Calculated properties

crystal & space group & measured & functional & volume [Å³ per atom] \\
\hline
C15 TaCo2 & Fd-3m & volume 12.59 Å³/atom (diffraction) & r²SCAN+D4 & 13 \\